Computed values

TlAgTe [Pnma] / HSEsol / computed energy band gap: 0.8 eV
rhombohedral lanthanum aluminum oxide / GW (G0W0 from r2SCAN) / computed energy band gap: 6.0 eV [experimental value: band gap = 5.6 eV (single crystal, optical measurement)]
Sr2Hg2Te3F2 [I-4m2] / hybrid DFT (HSE06) / computed energy band gap: 1.3 eV
KSnBr5 [R32] / DD-r2SCANH with spin-orbit coupling / computed energy band gap: 4.0 eV
Sr2HoNbO6 [I4/m] / DFT (r2SCAN) (remark: 4f levels left out) / computed energy band gap: 3.9 eV
Rb6Tl8O6Te [R-3] / r2SCAN+rVV10 / computed energy band gap: 1.9 eV
Li4CrN3 [Cmce] / hybrid DFT (HSE06) / computed energy band gap: 2.0 eV
AcTe2S [Cmcm] / rev-vdW-DF2 / computed energy band gap: 0.0 eV